{"formula": "NaLi11P4", "sg": "P3m1", "xc": "r2SCAN+rVV10, Reuss's bound at 300 K", "Reuss bulk modulus K_R at 300 K (r2SCAN) [GPa]": 35.7}
{"formula": "Mn3B4", "sg": "No. 71", "xc": "r2SCAN, Reuss's bound at 300 K", "Reuss bulk modulus K_R at 300 K (r2SCAN) [GPa]": 220.2}
{"formula": "Pt2HfO6", "sg": "No. 162", "xc": "r2SCAN, Reuss's bound at 300 K", "Reuss bulk modulus K_R at 300 K (r2SCAN) [GPa]": 213.2}
{"formula": "CoGa4Al", "sg": "I4/mcm", "xc": "r2SCAN, Reuss's bound at 300 K", "Reuss bulk modulus K_R at 300 K (r2SCAN) [GPa]": 93.5}
{"formula": "ScHfInN", "sg": "No. 187", "xc": "r2SCAN, Reuss's bound at 300 K", "Reuss bulk modulus K_R at 300 K (r2SCAN) [GPa]": 125.1}
{"formula": "wurtzite BeTe", "sg": "P63mc", "xc": "r2SCAN, Reuss's bound at 300 K", "Reuss bulk modulus K_R at 300 K (r2SCAN) [GPa]": 56.7, "experiment": "BeTe (zinc blende (B3), F-43m): bulk modulus 66.8 GPa (powder, 300 K)"}
{"formula": "ZrFe5", "sg": "No. 216", "xc": "r2SCAN, Reuss's bound at 300 K", "Reuss bulk modulus K_R at 300 K (r2SCAN) [GPa]": 155.2}
{"formula": "Ni3ZnAlGe5", "sg": "No. 71", "xc": "r2SCAN, Reuss's bound at 300 K", "Reuss bulk modulus K_R at 300 K (r2SCAN) [GPa]": 112.4}
{"formula": "MgCu6Zn5", "sg": "No. 164", "xc": "r2SCAN, Reuss's bound at 300 K", "Reuss bulk modulus K_R at 300 K (r2SCAN) [GPa]": 109.7}
{"formula": "CaThTa2O8", "sg": "C2", "xc": "r2SCAN, Reuss's bound at 300 K", "Reuss bulk modulus K_R at 300 K (r2SCAN) [GPa]": 131.3}
{"formula": "BaCaLa2O2F6", "sg": "P4mm", "xc": "r2SCAN, Reuss's bound at 300 K", "Reuss bulk modulus K_R at 300 K (r2SCAN) [GPa]": 85.4}
{"formula": "MnCu4Sn", "sg": "F-43m", "xc": "r2SCAN, Reuss's bound at 300 K", "Reuss bulk modulus K_R at 300 K (r2SCAN) [GPa]": 117.0}
{"formula": "CoO2", "sg": "No. 58", "xc": "r2SCAN, Reuss's bound at 300 K", "Reuss bulk modulus K_R at 300 K (r2SCAN) [GPa]": 222.7}
{"formula": "B20 MnSi", "xc": "r2SCAN, Reuss's bound at 300 K", "Reuss bulk modulus K_R at 300 K (r2SCAN) [GPa]": 169.5, "experiment": "bulk modulus 167 GPa (X-ray diffraction in a diamond anvil cell)"}
{"formula": "alumotantite (AlTaO4)", "xc": "r2SCAN, Reuss's bound at 300 K", "Reuss bulk modulus K_R at 300 K (r2SCAN) [GPa]": 255.0}
{"formula": "YCoC", "sg": "No. 123", "xc": "r2SCAN, Reuss's bound at 300 K", "Reuss bulk modulus K_R at 300 K (r2SCAN) [GPa]": 126.6}